Computed values

Formula	Symmetry	System	Functional	Remark	Result	lab value
tetragonal KNi<sub>2</sub>Se<sub>2</sub>	I4/mmm, No. 139	-	GGA-PBEsol	-	a-axis length 3.880 Å; cell length c 12.78 Å	a = 3.893, c = 13.316 Å (ThCr2Si2-type tetragonal, 15 K, neutron powder diffraction)
monoclinic YScN<sub>2</sub>	C2/m, No. 12	C<sub>N</sub> (next to 3 Sc and 3 Y), 8.33% C doping	r²SCAN	-	a-axis length 17.39 Å; b lattice parameter 3.346 Å; cell length c 5.800 Å; mean dopant-site bond length (CN = 6) 2.389 Å; per-atom volume change ΔV/V<sub>0</sub> 1.034 %	-
trigonal dipotassium hexafluorotitanate	P-3m1, No. 164	Ba<sub>K</sub>, site fraction 1/6	GGA-PBE	doubtful	a-axis length 5.824 Å; cell length c 4.726 Å	-
Cu15Al4	P4/mmm	-	r²SCAN	-	DOS near E<sub>F</sub> (about ±0.4 eV) 0.299 states/eV per atom	-
B1 lead monotelluride	-	V<sub>Te</sub><sup>×</sup>, 32-atom host supercell, Te-rich regime	PET-OMat-S (machine-learned potential)	-	defect formation energy 1.9 eV	-
trigonal Sn<sub>2</sub>SiGe<sub>3</sub>(11-20) surface	P3m1, No. 156	6.3 Å thick hydrogen-passivated film	r²SCAN	-	conduction band minimum below the vacuum level 3.3 eV	-
WMoSi4	C2/m	(100) surface, 3.9 Å film	optB88-vdW	doubtful: it includes the strain energy of another functional's geometry	specific surface energy 2.4 J m-2	-
rhombohedral InGaSe<sub>2</sub>	R3m, No. 160	sheet, 1L nanosheet	PBE+D3	doubtful	ionization potential (IP) 6.1 eV	-
orthorhombic germanium(II) selenide	-	sheet, 3-layer	r²SCAN+rVV10	-	ionization potential (IP) 4.7 eV	GeSe (orthorhombic (GeS-type, Pnma)): ionisation energy = 5.47 eV (photoemission)
KNaTa2O6	P4/mmm	-	GGA-PBE	-	computed max. energy gap near E<sub>F</sub> 2.186 eV; computed HOMO-LUMO energy gap ΔE<sub>HL</sub> 2.186 eV	-
trigonal PtCuSn<sub>2</sub>	P-3m1, No. 164	-	LDA	-	lowest zone-center optical phonon frequency (negative if imaginary) 99.48 1/cm	-
FeCu2PdN	P4/mmm	-	SevenNet-l3i5 (machine-learned potential)	-	volume 11 Å³ per atom	-